formula	symmetry	functional	result	experiment
BeMnNb	Pnma	PBEsol+DMFT at 600 K with a fixed double counting	DMFT magnetic-ion character of the band-edge states (lesser of the two edge values, 0 if there is no gap or a broad band defines it) 0.0 %; average long-lived magnetic moment of the Mn atoms from DMFT 1.1 Bohr magnetons	-
Ca5IrZn4	P-1	r²SCAN	V/N 25.2 A^3/atom	-
AlF4Li	Pnc2	HSE06	computed smallest direct band-gap energy E_g,dir 10.09 eV; volumetric mass density 3.13 g/cm³; energy above the convex hull of competing phases 32 meV/atom	-
CaLa3Ni4O12	P-42m	r²SCAN	net magnetization 0.15 Bohr magnetons per atom	-
F6GeMn	R-3	r2SCAN+U	enthalpy of formation -2.82 eV/atom	-
Cu4F12La	Immm	r²SCAN	computed bandgap 0.00 eV	-
Mg2O4Ti	Pnma	HSE06	computed bandgap 6.25 eV	-
K3Li2AuTe3	P63/mmc	PBE	enthalpy of formation -0.92 eV/atom	-
Au2O2Pb	C2/c	r²SCAN	modulus of elasticity in shear 18 GPa; Young modulus 50 GPa	-
cubic In2S4Zn	-	DD-RSH-CAM with spin-orbit coupling	computed bandgap 2.76 eV	band gap = 2.0 eV (powder, UV-vis absorption edge)
F2La2MnP2	P-4m2	r2SCAN linear response	spin-wave velocity v_sw from linear-response theory 18.1 km s⁻¹	-
BaCu2S2	I4/mmm	r²SCAN	net magnetization 0.00 Bohr magnetons per atom	-
Co3V3O8	Imm2	r²SCAN	max. atomic moment 2.53 Bohr magnetons; saturation magnetisation μ_0M_s 0.32 T; absolute value of the spin polarization at E_F 100 %; energy by which FM order is favored over the best competing order -61 meV per magnetic atom	-
C2MgN2Pt	R-3m	HSE06	computed bandgap 0.00 eV	-
BiMgNa	Pnma	HSE06	computed bandgap 0.55 eV	-
perovskite CdCsF3	-	r²SCAN	computed bandgap 4.15 eV	-
RbNbOCl4	P4	r²SCAN	incompressibility 17 GPa	-
Be3FLiO3	R-3m	HSE06	computed bandgap 9.57 eV	-
SrPd2Sn2	P4/nmm	r²SCAN	enthalpy of formation -0.75 eV/atom	-
Nb2SnTi	Ama2	PBE	enthalpy of formation -0.21 eV/atom	-
Fe2CrCl6	Pnnm	r2SCAN+U	V/N 21.8 A^3/atom	-
F4IKO	P4/n	r²SCAN	net magnetization 0.00 Bohr magnetons per atom	-
CuNaO	I4/mmm	r2SCAN+rVV10	volumetric mass density 3.88 g/cm³; energy above the convex hull of competing phases -37 meV/atom; E_coh per atom 3.81 eV/atom	-
AsGd2LiS2	Immm	r²SCAN	volumetric mass density 5.43 g/cm³; energy above the convex hull of competing phases 48 meV/atom; E_coh per atom 4.98 eV/atom	-